Computed values

| formula | symmetry | case | theory | remark | result | expt. |
|---|---|---|---|---|---|---|
| hexagonal Co₆TiGe₆ | P6/mmm | (112̄0)-plane biaxial strain: -1.2% | DFT (PBEsol) | - | lattice strain perpendicular to the (112̄0) planes 0.847 % | - |
| tetragonal Sn₃ZnO₄ | P4mm | - | DFT (PBEsol) | doubtful: it includes the strain energy of another functional's geometry | formation energy -1.2 eV atom⁻¹ | - |
| Ca2Mg2OF6 | Pmmn | +2% biaxial strain in the (001) plane | MACE-MPA-0 (machine-learned potential) | - | strain energy Es 4.423 meV per atom; average in-plane normal stress (+ tensile, − compressive) 2.620 GPa | - |
| monoclinic LuYSi₂O₇ | C2 | - | HSE06@PBE | - | theoretical band-gap energy 6.5 eV | - |
| MoS₃ (molybdenum(VI) sulfide) | - | two-dimensional structure | DFT (PBEsol) | - | cell length a 4.448 angstrom; lattice parameter b 7.551 angstrom; mean nearest-neighbour (NN) spacing 2.189 angstrom; height difference Δz between the highest and lowest atoms 6.146 angstrom; shortest S–X distance (X in the first shell) 2.096 angstrom; first-shell S bond distance (max.) 2.467 angstrom | - |
| orthorhombic HgPbO₂ | Pmma | - | revPBE | doubtful: it relaxed to a cell whose proportions differ from the given one's by over 8% | mean atomic volume 17 Å^3/atom | - |
| trigonal PbSnCaCl₆ | P312 | (0001)-plane biaxial strain: -1.2% | revTPSS | - | effective mass of electrons 0.61 m0 | - |
| HfWVC3 | P-3m1 | at 10 GPa | MACE-MPA-0 (machine-learned potential) | - | mean atomic volume 10 Å^3/atom | - |
| tetragonal ordered Hf₀.₅Ti₀.₅O₂ | P4/nbm | - | DFT (PBEsol) | - | theoretical band-gap energy 3.0 eV | Hf0.5Ti0.5O2 (orthorhombic, Pbcn): optical gap = 3.42 eV (film, as deposited, indirect allowed transition, XPS Hf:Ti 0.48:0.52, optical absorption) |
| orthorhombic ordered Mg₀.₃₇₅Zn₀.₆₂₅O | Amm2 | - | DFT-LDA | doubtful: it includes the strain energy of another functional's geometry | formation energy -2.1 eV atom⁻¹ | - |
| NiW2 | Fm-3m | - | SevenNet-0 (machine-learned potential) | - | mean atomic volume 16 Å^3/atom | - |
| Fe5Pt2Ni4Ag | Pmm2 | - | DFT (PBEsol) | - | cell length a 3.672 angstrom; lattice parameter b 3.687 angstrom; c lattice constant 10.75 angstrom; calculated density 11.55 g/cm³; mean nearest-neighbour (NN) spacing 2.549 angstrom; shortest Ni–X distance (X in the first shell) 2.537 angstrom | - |
| zinc-blende GaP | F-43m | -1% biaxial strain in the (110) plane | DFT-LDA | - | mean atomic volume 19 Å^3/atom | unstrained GaP (F-43m): volume = 20.24 Å³/atom (diffraction) |
| InAl3O6 | R-3 | - | DFT (PBE) | doubtful | hole effective mass (harmonic mean over directions) 1.998 m0 | - |
| fluorite-type Al2Cu | Fm-3m | +3% biaxial strain in the (001) plane, other dimensions held | SCAN | - | density of electronic states g(E) within roughly 0.2 eV on either side of the Fermi level 0.280 states/eV per atom; Fermi-surface average of vF 11.62 10⁵ m/s | - |
| rocksalt lead monotelluride | Fm3̄m | +0.75% uniaxial deformation along [111] | CHGNet 0.3.0 (machine-learned potential) | without LO-TO splitting | highest phonon wavenumber at q = 0 (without LO–TO splitting) 27 cm^-1 | unstrained PbTe (rocksalt, Fm-3m): highest zone-centre phonon = 31.46 cm⁻¹ (296 K, inelastic neutron scattering) |
| hexagonal NbP (niobium monophosphide) | P6₃/mmc | relaxed from the NiAs structure type | PW91 | - | theoretical band-gap energy 0.0 eV | NbP (I41md): band gap = 0 eV (a metal, no gap) |
| hexagonal Ca₂H₃PO₆ | P6̄2m | - | r2SCAN+D3(BJ)-ATM | - | mean atomic volume 10 Å^3/atom | - |
| rhombohedral ordered Cs₀.₅K₀.₅Cl₀.₅I₀.₅ | R3m | strained +2.25% in shear between [11̄00] and [0001] | HSE06@PBE | - | theoretical band-gap energy 4.7 eV | - |
| tetragonal BiPt₂AgO₄ | I4/mmm | - | MACE-MPA-0 (machine-learned potential) | - | compression modulus 154 GPa | - |
| trigonal InCuAg | P3m1 | - | r2SCAN meta-GGA | - | density of electronic states g(E) within roughly 0.2 eV on either side of the Fermi level 0.260 states/eV per atom; Fermi-surface average of vF 11.17 10⁵ m/s | - |
| rhombohedral trinickel carbide | - | - | TPSS | - | density of electronic states g(E) within roughly 0.2 eV on either side of the Fermi level 0.642 states/eV per atom | - |
| trigonal Al₂InBP₄ | P3m1 | +1.5% uniaxial deformation along [0001] | HSE06@PBE | - | theoretical band-gap energy 1.0 eV | - |
| BiTaO2Se2 | Cmmm | - | HSE03 | - | theoretical band-gap energy 0.0 eV | - |